Compound, Space group, Theory, Result, experiment
Cr2TiCN2, P3m1, PBEsol, transverse speed of sound in a polycrystal 5.781 km/s; elastic Debye temperature 936.6 K, -
Al7P6As, R3m, PBEsol, transverse speed of sound in a polycrystal 4.177 km/s; elastic Debye temperature 503.6 K, -
Zn2W2NbTa3, I4mm, PET-OMat-S (machine-learned potential), transverse speed of sound in a polycrystal 2.441 km/s; elastic Debye temperature 317.5 K, -
AlAg2BTe2Se2, C2, PBEsol, transverse speed of sound in a polycrystal 1.265 km/s; elastic Debye temperature 148.7 K, -
Al4GaP2As3, Imm2, PBEsol, transverse speed of sound in a polycrystal 3.478 km/s; elastic Debye temperature 412.4 K; hole mass (harmonic mean over directions) 0.263 m_e, -
Sn3SiS8, P-4, PBEsol, transverse speed of sound in a polycrystal 1.709 km/s; elastic Debye temperature 190.5 K, -
ZrMg2O4, Pbam, PBEsol, transverse speed of sound in a polycrystal 4.277 km/s; elastic Debye temperature 629.2 K, -
beta-CsSiH3, -, r2SCAN, transverse speed of sound in a polycrystal 1.470 km/s; elastic Debye temperature 176.0 K, -
W2PbBaO6, Fm-3m, HSE06, transverse speed of sound in a polycrystal 2.448 km/s; elastic Debye temperature 350.7 K, -
alpha-Ga2O3, R-3c, PBEsol, transverse speed of sound in a polycrystal 3.852 km/s; elastic Debye temperature 600.7 K, "Ga2O3 (C2/m): Debye temperature 562 K (single crystal, from elastic constants measured by resonant ultrasound spectroscopy)"
CaGeF4, Amm2, r2SCAN, transverse speed of sound in a polycrystal 2.744 km/s; elastic Debye temperature 378.6 K, -
Ni3Ir3Fe3VNb2, P-1, SevenNet-l3i5 (machine-learned potential), transverse speed of sound in a polycrystal 2.289 km/s; elastic Debye temperature 325.3 K, -